Computed values

* SrTiO3 (space group C2/c): r²SCAN formation energy from the elements -3.34 eV atom⁻¹; vs experimental value: SrTiO3 (Pm-3m): formation enthalpy = -1671 kJ/mol (298 K, Kubaschewski's thermochemical tables)
* ScHf2N (space group P63/mmc): r²SCAN crystallographic density Dx 10.02 g/cm³, decomposition energy ΔEd (compound minus competing phases) 56 meV/atom, cohesion energy 6.43 eV atom⁻¹, N(EF) 0.40 per eV per atom